First-principles data

La₃ScNi₃Pt (No. 25) | r2SCAN meta-GGA | average volume per atom: 21.8 Å^3/atom
La₄W₆O₂₃F (No. 2) | HSE06 hybrid DFT | average volume per atom: 15.5 Å^3/atom
ZrTa₂SnC₂ (No. 164) | r2SCAN meta-GGA | average volume per atom: 15.0 Å^3/atom
Ti₂₅Mo₅N₂₉ (No. 75) | r2SCAN meta-GGA | average volume per atom: 9.7 Å^3/atom
CsSc₄N₂Te₃ (No. 123) | r2SCAN meta-GGA | average volume per atom: 24.6 Å^3/atom
MnBe2P2 (Pnnm) | r2SCAN meta-GGA | average volume per atom: 13.5 Å^3/atom
α-Bi₂Mo₃O₁₂ | r2SCAN meta-GGA | average volume per atom: 14.1 Å^3/atom [measured: volume = 14.13 Å³/atom (296 K, diffraction)]
GaGeTe (No. 186) | r2SCAN+D4 | average volume per atom: 27.9 Å^3/atom
Sc₁₀Pt₉ (No. 87) | r2SCAN meta-GGA | average volume per atom: 18.4 Å^3/atom
rock-salt RbBr | r2SCAN+rVV10 | average volume per atom: 40.1 Å^3/atom [measured: volume = 40.65 Å³/atom (diffraction)]
CdIn₆SnTe₈Se₄ (No. 1) | r2SCAN+rVV10 | average volume per atom: 33.7 Å^3/atom
Cs₆TlPb₅Br₁₈ (No. 2) | r2SCAN+rVV10 | average volume per atom: 39.1 Å^3/atom
Ba5P3 (Cmcm) | r2SCAN+rVV10 | average volume per atom: 47.0 Å^3/atom
MoBe₂ (No. 227) | r2SCAN meta-GGA | average volume per atom: 10.4 Å^3/atom
NaSr₃SiS₃ (No. 2) | r2SCAN meta-GGA | average volume per atom: 26.9 Å^3/atom
SrCd₂As₂ (No. 164) | r2SCAN+rVV10 | average volume per atom: 25.4 Å^3/atom
Au2GeP3 (P2/c) | r2SCAN meta-GGA | average volume per atom: 19.3 Å^3/atom
Li₂Sn₃Br₈ (No. 2) | HSEsol | average volume per atom: 30.2 Å^3/atom
Hf6Zr7AsN12 (P-6m2) | DFT (PBEsol) | average volume per atom: 12.1 Å^3/atom
K₆TaNb₅O₁₈ (No. 25) | r2SCAN meta-GGA | average volume per atom: 12.9 Å^3/atom
SrHPO₄ (No. 19) | HSE06 hybrid DFT | average volume per atom: 12.2 Å^3/atom
MgNiSc₂Te₄ (No. 227) | r2SCAN+rVV10 | average volume per atom: 28.7 Å^3/atom
MoOsB4 (Pmm2) | r2SCAN meta-GGA | average volume per atom: 9.2 Å^3/atom
RbTaTeO₆ (No. 13) | HSE06 hybrid DFT | average volume per atom: 15.1 Å^3/atom